Simulation summary

In experiments on LaScO3 (Pnma), the volume is 13.31 Å³/atom (diffraction). According to MACE-MPA-0 (machine-learned potential), lanthanum scandate (LaScO₃) [P3m1] has a volume of 13.9 Å³/atom.

At the PBEsol level, Pd₂CoNiO₄ (palladium cobalt nickel oxide) [P2/m] (-4.5% strain applied along the [001] axis) (remark: doubtful) shows an energy relative to the unstrained cell of 21.62 meV/atom.

According to rigid-ion Morse (force field), diopside (CaMgSi2O6) [C2/c] (-0.75% uniaxial strain along [010]) has an energy relative to the unstrained cell of 0.262 meV/atom and a uniaxial stress, positive in tension of -1.002 GPa.

At the PBEsol level, Pb₃Ba₃P₄S₁₆ [C2/m] shows a mean distance from the P site to its 4 nearest neighbours of 2.048 Å.